We ran vdW-DF3-opt2 on Sr2AuSb [Amm2] and found that its cell volume per atom is 31 Å^3/atom.
We ran EAM (force field) on NiCuAg3 [Cm] and found that its cell volume per atom is 15 Å^3/atom.
We ran r²SCAN on HfTe [I41md] and found that its cell volume per atom is 24 Å^3/atom.
When MgCd2S3 [P3m1] (under biaxial strain of -1% in the (0001) plane) is calculated with LDA, the cell volume per atom is 23 Å^3/atom.
We ran r²SCAN on CuAgHgSiSeTe3 [P1] and found that its cell volume per atom is 28 Å^3/atom.
We ran HSE06 on ordered Hf0.5Zr0.5N [I41/amd] and found that its cell volume per atom is 12 Å^3/atom.
We ran PET-OMat-S (machine-learned potential) on YZrAl6 [P-6m2] and found that its cell volume per atom is 18 Å^3/atom.
When Zr4PdAg [P4/mmm] is calculated with r²SCAN, the cell volume per atom is 21 Å^3/atom.
We ran rMS-RPBEl on HfPtPdCu [I-4m2] (under biaxial strain of +1.6% in the (001) plane) and found that its cell volume per atom is 15 Å^3/atom.
When BeAg2PbS4 [I-4] is calculated with r²SCAN, the cell volume per atom is 22 Å^3/atom.
We ran LDA on ordered Mg0.5Cd0.5Se [I-42d] and found that its cell volume per atom is 26 Å^3/atom.
We ran SevenNet-0 (machine-learned potential) on Ru2NiAl3 [P-3m1] and found that its cell volume per atom is 13 Å^3/atom.
We ran PET-OMat-S (machine-learned potential) on PdAl4Si [R-3m] and found that its cell volume per atom is 18 Å^3/atom.
When Mo3Rh2Co [P-6m2] (at 2 GPa) is calculated with mBEEF, the cell volume per atom is 14 Å^3/atom.
When SrCaAu2Zn [Imm2] (ε_[001] = +2%, uniaxial) is calculated with PET-MAD-S 1.6 (machine-learned potential), the cell volume per atom is 25 Å^3/atom.
We ran PBEsol on HfWO4 [Cmmm] and found that its cell volume per atom is 12 Å^3/atom.
We ran AM05 on Sr3Ag2Cd2P4 [P-3m1] and found that its cell volume per atom is 23 Å^3/atom.
When ZnSnP2 (zinc tin diphosphide) [P-4m2] is calculated with PBEsol, the cell volume per atom is 22 Å^3/atom.
When cubic tantalum(IV) carbide (ε_[110] = +3%, uniaxial) is calculated with r²SCAN, the cell volume per atom is 11 Å^3/atom. Measurements on unstrained TaC (Fm-3m) find a volume of 11.04 Å³/atom (diffraction).
We ran HSE06 on Ca4Cd [I4/m] and found that its cell volume per atom is 38 Å^3/atom.
When CsLiHgTe2 [I-4m2] is calculated with r²SCAN, the cell volume per atom is 34 Å^3/atom.
When ordered Cs0.25Rb0.5K0.25H [P4/mmm] is calculated with HSE06, the cell volume per atom is 28 Å^3/atom.
We ran r²SCAN on delafossite CuScO2 [R-3m] and found that its cell volume per atom is 13 Å^3/atom. Experimentally, it has a volume of 12.75 Å³/atom (diffraction).
We ran r²SCAN on MgScAg4 [F-43m] and found that its cell volume per atom is 19 Å^3/atom.